First-principles data

C15 LuRh2 (Fd-3m) / PBEsol / volume per atom: 16.7 Å³ per atom [experiment: volume = 16.99 Å³/atom (diffraction)]
bowieite (rhodium(III) sulfide) / BEEF-vdW / volume per atom: 16.2 Å³ per atom [experiment: volume = 15.54 Å³/atom (diffraction)]